[DFT-HSE06] Cd3In3P3Se2S (Cm), at 1 GPa: atomic volume = 26.2 Å^3/atom
[DFT-r2SCAN] ZrGeSb (P4/nmm, no. 129): atomic volume = 21.2 Å^3/atom
[DFT-r2SCAN] Lu2Ge2O7 (C2/m): atomic volume = 13.6 Å^3/atom; vs measured: Lu2Ge2O7 (P41212): volume 12.43 Å³/atom (diffraction)
[DFT-HSE06] Cd₃HgZn₂Te₆ (Cm, no. 8), +2% (100) biaxial strain: atomic volume = 33.6 Å^3/atom
[r²SCAN+D3(BJ)] NaAg₃HfS₄ (P4̄3m, no. 215): atomic volume = 24.6 Å^3/atom
[DFT-r2SCAN] CaSb₂SnO₆ (R3, no. 146): atomic volume = 16.5 Å^3/atom
[vdW-DF2] Co₂AlSi (Fm3̄m, no. 225): atomic volume = 11.6 Å^3/atom
[PET-OMat-S (machine-learned potential)] MgHg₂S₃ (Cc, no. 9): atomic volume = 25.6 Å^3/atom